Computed values

According to DFT-PBE, B2 ZrRu (at a pressure of 4 GPa) has a density of states within about 0.2 eV of the Fermi level of 0.310 states/eV per atom, a mean Fermi velocity of 6.812 10⁵ m/s, a Drude plasma energy (mean over directions) of 4.851 eV and a resistivity times mean free path, ρλ (mean over directions) of 16.22 10⁻¹⁶ Ω m².

At the PBE+D3(BJ) level, beta-Sn in I41/amd shows a density of states within about 0.2 eV of the Fermi level of 0.472 states/eV per atom and a mean Fermi velocity of 12.83 10⁵ m/s.

At the DFT-r2SCAN level, RuCuAl in I4mm (in the NiCuAl lattice) shows a density of states within about 0.2 eV of the Fermi level of 0.868 states/eV per atom, a mean Fermi velocity of 3.244 10⁵ m/s, a Drude plasma energy (mean over directions) of 5.201 eV, a Drude plasma energy (in the basal plane) of 5.490 eV, a Drude plasma energy (along c) of 4.568 eV and a resistivity times mean free path, ρλ (mean over directions) of 7.209 10⁻¹⁶ Ω m².

At the DFT (LDA) level, TiTa₂NbGe₄ in I4̄m2 shows a density of states within about 0.2 eV of the Fermi level of 0.690 states/eV per atom.

According to DFT-PBE, fcc Ir in Fm-3m (+5.4% shear strain between [001] and [110]) has a density of states within about 0.2 eV of the Fermi level of 0.979 states/eV per atom, a mean Fermi velocity of 7.392 10⁵ m/s, a Drude plasma energy (mean over directions) of 10.39 eV, a resistivity times mean free path, ρλ (mean over directions) of 3.725 10⁻¹⁶ Ω m², an energy relative to the unstrained cell of 34.52 meV/atom and a shear stress of 14.12 GPa. In the lab, Ir (Fm-3m) shows a product of resistivity and mean free path of 3.8 10⁻¹⁶ Ω m² (film, 295 K, by Fuchs' model, Fuchs-Sondheimer fit of resistivity against thickness).

At the DFT (LDA) level, InGaSbP3 in P3m1 shows a density of states within about 0.2 eV of the Fermi level of 0.178 states/eV per atom.

At the DFT (LDA) level, epsilon-ZrH₂ shows a density of states within about 0.2 eV of the Fermi level of 0.192 states/eV per atom, a mean Fermi velocity of 4.573 10⁵ m/s, a Drude plasma energy (mean over directions) of 3.769 eV, a Drude plasma energy (in the basal plane) of 3.708 eV, a Drude plasma energy (along c) of 3.890 eV and a resistivity times mean free path, ρλ (mean over directions) of 19.58 10⁻¹⁶ Ω m².

At the DFT-r2SCAN level, L12 TaRh₃ in Pm3̄m shows a density of states within about 0.2 eV of the Fermi level of 0.504 states/eV per atom and a mean Fermi velocity of 5.470 10⁵ m/s.

According to PW91, Li₅Cd₂ in R3̄m has a density of states within about 0.2 eV of the Fermi level of 0.440 states/eV per atom.

At the DFT-PBEsol level, RuWN in P4/nmm shows a density of states within about 0.2 eV of the Fermi level of 0.681 states/eV per atom, a Drude plasma energy (mean over directions) of 5.928 eV, a Drude plasma energy (in the basal plane) of 6.766 eV, a Drude plasma energy (along c) of 3.724 eV, a resistivity times mean free path, ρλ (mean over directions) of 7.397 10⁻¹⁶ Ω m² and a resistivity times mean free path, ρλ (in the basal plane) of 5.815 10⁻¹⁶ Ω m².

According to LDA (VWN), D03 Cu₃Al (at a pressure of 10 GPa) has a density of states within about 0.2 eV of the Fermi level of 0.258 states/eV per atom and a mean Fermi velocity of 11.92 10⁵ m/s.

According to AM05, CaGa₂ in R3̄m has a density of states within about 0.2 eV of the Fermi level of 0.491 states/eV per atom and a mean Fermi velocity of 6.892 10⁵ m/s.